DFT results

Q: What does DFT (r2SCAN) give for In4Al2NSbAs4 in Pm (+0.5% uniaxial strain along [100])?
A: The a-axis lattice constant is 7.230 Å, the unit-cell parameter b is 4.092 Å, the c lattice constant is 10.17 Å, the density is 5.235 g/cm3, the ⟨dNN⟩ is 2.427 Å and the distance from nitrogen to the closest atom in its first coordination shell is 2.179 Å.

Q: What does DFT (PBEsol) give for ZrNbSe4 in I-4m2?
A: The a-axis lattice constant is 5.177 Å, the c lattice constant is 10.15 Å, the density is 6.107 g/cm3, the ⟨dNN⟩ is 2.591 Å, the distance from niobium to the closest atom in its first coordination shell is 2.592 Å and the longest center-to-vertex distance in the Nb coordination polyhedron is 2.615 Å.

Q: What does DFT (PBEsol) give for Fe2Si in P-3m1 (+1% biaxial strain in the (0001) plane)?
A: The a-axis lattice constant is 3.922 Å, the c lattice constant is 4.748 Å, the density is 7.339 g/cm3, the ⟨dNN⟩ is 2.366 Å, the distance from iron to the closest atom in its first coordination shell is 2.361 Å and the longest center-to-vertex distance in the Fe coordination polyhedron is 2.421 Å.
In experiments on unstrained Fe2Si (P-3m1), a = 3.978, c = 5.069 Å (single crystal, single-crystal X-ray diffraction). In experiments on unstrained Fe2Si (phase not stated), the density is 7 g/cm³.

Task: estimate the DFT (r2SCAN) result for NbPd2Al in P4/mmm.
Answer: a-axis lattice constant 2.863 Å, c lattice constant 7.360 Å, density 9.159 g/cm3 and ⟨dNN⟩ 2.654 Å

Task: estimate the DFT (r2SCAN) result for 3R delafossite YCuO2 ((11-20) biaxial strain, ε = -2%).
Answer: a-axis lattice constant 3.496 Å, c lattice constant 16.66 Å, density 5.115 g/cm3, ⟨dNN⟩ 1.901 Å, distance from yttrium to the closest atom in its first coordination shell 2.248 Å and longest center-to-vertex distance in the Y coordination polyhedron 2.275 Å
Experimentally, unstrained YCuO2 (3-layer polytype, R-3m) has a = 3.53, c = 17.13 Å (powder).

Task: estimate the DFT (r2SCAN) result for Mg2CdZn3Te6 in P3m1, No. 156 ((0001) biaxial strain, ε = +2.4%).
Answer: a-axis lattice constant 4.552 Å, c lattice constant 21.63 Å, density 4.804 g/cm3, ⟨dNN⟩ 2.721 Å, distance from magnesium to the closest atom in its first coordination shell 2.790 Å and longest center-to-vertex distance in the Mg coordination polyhedron 2.795 Å

Task: estimate the r2SCAN+rVV10 result for germanous oxide in Imm2, No. 44.
Answer: a-axis lattice constant 2.956 Å, c lattice constant 4.137 Å, density 3.711 g/cm3, ⟨dNN⟩ 1.934 Å, distance from oxygen to the closest atom in its first coordination shell 1.934 Å and longest center-to-vertex distance in the O coordination polyhedron 1.945 Å

Task: estimate the DFT (r2SCAN) result for Fr2AgBiCl6 in Fm-3m, No. 225.
Answer: a-axis lattice constant 10.86 Å, density 5.060 g/cm3, ⟨dNN⟩ 2.940 Å and average distance from Cl to its 2 nearest neighbors 2.715 Å

Task: estimate the r2SCAN+rVV10 result for SnSe in P3m1 (+2.4% biaxial strain in the (0001) plane).
Answer: a-axis lattice constant 4.015 Å, c lattice constant 4.452 Å, density 5.282 g/cm3, ⟨dNN⟩ 2.769 Å, distance from tin to the closest atom in its first coordination shell 2.769 Å and longest center-to-vertex distance in the Sn coordination polyhedron 2.769 Å
Measurements on unstrained SnSe (Pnma) find a density of 6.179 g/cm³ (273 K).

Q: What does DFT (r2SCAN) give for magnesium silver antimonide in F-43m, No. 216?
A: The a-axis lattice constant is 6.505 Å, the density is 6.126 g/cm3, the ⟨dNN⟩ is 2.817 Å and the average distance from Ag to its 8 nearest neighbors is 2.817 Å.

Q: What does hybrid DFT (HSE06) give for Sr3OS2 in P-3m1, No. 164?
A: The a-axis lattice constant is 4.044 Å, the c lattice constant is 10.03 Å, the density is 4.010 g/cm3, the ⟨dNN⟩ is 2.837 Å and the average distance from Sr to its 6 nearest neighbors is 2.876 Å.

Q: What does DFT (r2SCAN) give for TiNi2 in Fd-3m, No. 227?
A: The a-axis lattice constant is 6.646 Å, the density is 7.479 g/cm3, the ⟨dNN⟩ is 2.485 Å and the average distance from Ni to its 6 nearest neighbors is 2.350 Å.

Q: What does DFT (r2SCAN) give for TaNi6In in P4/mmm, No. 123?
A: The a-axis lattice constant is 3.662 Å, the c lattice constant is 7.314 Å, the density is 10.97 g/cm3 and the ⟨dNN⟩ is 2.551 Å.

Q: What does DFT (r2SCAN) give for CdAlAsSe in R3m, No. 160 ((0001) biaxial strain, ε = -2%)?
A: The a-axis lattice constant is 4.038 Å, the c lattice constant is 21.00 Å, the density is 4.928 g/cm3, the ⟨dNN⟩ is 2.468 Å, the distance from selenium to the closest atom in its first coordination shell is 2.415 Å and the longest center-to-vertex distance in the Se coordination polyhedron is 2.637 Å.

Q: What does DFT (r2SCAN) give for Cu2B2S3Se in C2 (-1% biaxial strain in the (001) plane)?
A: The a-axis lattice constant is 10.33 Å, the unit-cell parameter b is 4.963 Å, the c lattice constant is 5.148 Å, the density is 4.624 g/cm3, the ⟨dNN⟩ is 2.032 Å and the distance from copper to the closest atom in its first coordination shell is 2.247 Å.

Task: estimate the DFT (r2SCAN) result for MgGa2SiN4 in I-42m, No. 121 (3 GPa).
Answer: a-axis lattice constant 4.518 Å, c lattice constant 8.455 Å, density 4.771 g/cm3, ⟨dNN⟩ 1.833 Å, distance from silicon to the closest atom in its first coordination shell 1.745 Å and longest center-to-vertex distance in the Si coordination polyhedron 1.745 Å